compound & space group & system & experiment & theory & remark & net magnetic moment [μB per atom] \\
\hline
Fe$_3$CoPt$_2$Ni$_2$ & Pmmm & +1.5% [100] uniaxial strain & - & DFT-r2SCAN & - & 1.62 \\
Mn$_2$NiZnC & P4/mmm & parallel (FM) spin order & - & BEEF-vdW & - & 0.87 \\
CrP$_2$Se$_6$ & R3 & (0001) in-plane biaxial strain of -3% & - & rev-vdW-DF2 & - & 0.23 \\
UNi5Si3 & P4/mmm & - & - & DFT-r2SCAN & - & 0.38 \\
PuAl$_3$ & Pm-3m & - & - & DFT-HSE06 & not the ground state; doubtful & 1.34 \\
Rh$_5$Fe & P4/mmm & at 15 GPa & - & DFT-r2SCAN & not the ground state & 0.50 \\
SrIrRhO6 & P312 & - & - & DFT (LDA) & - & 0.17 \\
Hf$_3$VO$_8$ & R-3m & - & - & DFT-PBEsol & - & 0.08 \\
TiW$_2$CrN$_4$ & P-6m2 & - & - & DFT-r2SCAN & doubtful & 0.26 \\
MnCo & Pm-3m & - & - & DFT (LDA) & - & 1.94 \\
Co$_3$Al$_2$Si & P4/mmm & ↑↓↑↓ spin stacking of (110) planes & - & mBEEF & - & 0.00 \\
MnNi$_7$ & Im-3m & - & - & AM05 & - & 0.90 \\
Pt$_7$Ni$_5$ & Pmm2 & (010) in-plane biaxial strain of +1% & - & DFT-HSE06 & - & 0.61 \\
ilmenite nickel titanium trioxide & R-3 & - & saturation moment per atom 0.446 μB (in a saturating field, 1.5 K, pulsed-field magnetisation) & GAM & not the ground state & 0.40 \\
VTe$_2$ (vanadium(IV) telluride) & R3m & at 1.5 GPa & - & optPBE-vdW & - & 0.29 \\
Mn$_4$AgAl$_5$ & P4/mmm & - & - & DFT-PBEsol & - & 0.87 \\